DFT results

formula  symmetry  system  theory  volume [Å^3/atom]  experiment
CuCNTe  P6_3mc  -  PBEsol+D3  23  -
In2BiAs  I-42d  -  LDA  31  -
Sc6Co2Ni3Pt  I4mm  -  PET-OMat-S (machine-learned potential)  16  -
Mg2AsP7  P1  ε_biax = +2% in the (001) plane  r2SCAN  21  -
AlSc2In2N5  Imm2  -  PBEsol  11  -
In4AlSb5  I-4m2  -  LDA  33  -
Rb2LiBi  Cmcm  ε_biax = -2% in the (001) plane  r2SCAN  41  -
Sr2Bi2O7  Imma  -0.8% [001] uniaxial strain  CHGNet 0.3.0 (machine-learned potential)  16  -
Co3InAl2  P4/mmm  -  LDA  12  -
CuGeAsTe  R3m  -  r2SCAN  25  -
Hf2Al  P6_3/mmc  -  PBEsol  19  -
Ru4NiPdAl4  Amm2  -0.5% [001] uniaxial strain  HSE06  13  -
Ca2BiSbO6  C2/m  -  SevenNet-0+D3(BJ) (machine-learned potential)  14  -
Ra4AsP3H4  R3m  -  r2SCAN  28  -
TiAl2  Cmmm  -  HSE06  16  volume = 16.09 Å³/atom (diffraction)
MgZn3TeSe3  Pm  -  PBEsol  25  -
InGa2N2As  Imm2  ε_biax = -1.5% in the (001) plane  MS-PBEl  16  -
PtCuAl4  R-3m  -  PBEsol  16  -
RbCrF6  R-3  -  HSEsol  15  -
GeSbSe3  R3m  -  r2SCAN+rVV10  25  -
Mg2AsSbO6  R-3  -  PBEsol  12  -
Nb4Ir4Ga2BiSb  I-4  -  MACE-MPA-0 (machine-learned potential)  20  -
MoWV4  F-43m  -  MACE-MPA-0 (machine-learned potential)  14  -
CdZn4Te4S  I-4  -  HSE06  28  -
Ag4Mg2InGa  P4/mmm  -  r2SCAN+SOC  18  -
FrK3F4  Cmmm  -  HISS+SOC  22  -
Nb3Bi  Pm-3n  -  PBEsol  19  -
CdZnS2  I-42d  -  mBEEF  23  -
SrPdFeGe2  F222  -  SevenNet-l3i5 (machine-learned potential)  20  -
CTe2  Pa-3  -  MACE-MPA-0+D3(BJ) (machine-learned potential)  34  -
ZrIn6  Fm-3m  -  rMS-RPBEl  25  -
V3SnO8  Immm  -  HSE06  10  -